orthorhombic GaAl4N5 (Imm2, no. 44), +0.5% [100] uniaxial strain / DFT-r2SCAN / lowest optical phonon at the zone centre (negative if imaginary): 166.8 cm⁻¹ / mean lattice thermal conductivity at 300 K: 112.6 W/(m K) / mean lattice thermal conductivity at 300 K with a single isotope of each element: 116.3 W/(m K)
V2In (I4/mmm), -1.5% uniaxial strain along [001] / HISS / volume: 15.4 Å³/atom
orthorhombic HfZr2TiN4 (Pmm2, no. 25) / r2SCAN+SOC / theoretical band gap: 0.00 eV
orthorhombic BaMgTe2 (Cmcm, no. 63) / AM05 (remark: doubtful: it includes the strain energy of another functional's geometry) / energy of formation: -1.31 eV/atom
trigonal copper gallium diselenide (P3m1, no. 156) / DFT-PBEsol / volume: 21.8 Å³/atom; vs observed: CuGaSe2 (I-42d): volume 21.76 Å³/atom (293 K, diffraction)
trigonal TaSnS2Se2 (P3m1, no. 156) / r2SCAN+D3(BJ) / volume: 22.3 Å³/atom
tetragonal KAgH2F4 (I422, no. 97) / DFT-r2SCAN / energy of formation: -1.92 eV/atom
SiC (Cmmm), at 6 GPa / PBEsol+D3(BJ) (remark: doubtful: the k-mesh, or the interpolation on it, may be too coarse; without LO-TO splitting) / top optical phonon: 1462 cm-1; vs observed: SiC (3-layer polytype, F-43m) at ambient pressure: highest zone-centre phonon 795 cm⁻¹ (Raman)
TlRhF6 (R-3) / PET-MAD-S 1.6+D3(BJ) (machine-learned potential) / shear modulus (Hill average): 24.08 GPa / Young's modulus (Hill average): 62.65 GPa / elastic constant C11: 78.45 GPa / elastic constant C12: 27.95 GPa / elastic constant C13: 45.26 GPa / elastic constant C33: 84.13 GPa
trigonal Ga5AlP4As2 (P3m1, no. 156), +1% [11-20] uniaxial strain / DFT-HSE06 / mean transverse strain: -0.207 %
Ba4Ag3AuAs2P2 (Imm2) / DFT-r2SCAN / energy of formation: -0.95 eV/atom
monoclinic CaY3Pt4Cd2 (C2, no. 5) / DFT-PBEsol / volume: 21.3 Å³/atom